TlBiP2S7 (P21/c): theory against experiment

Volume. Measurements give 24.09 Å³/atom (273 K, diffraction). Calculations give 25.09 Å³/atom with r2SCAN meta-GGA.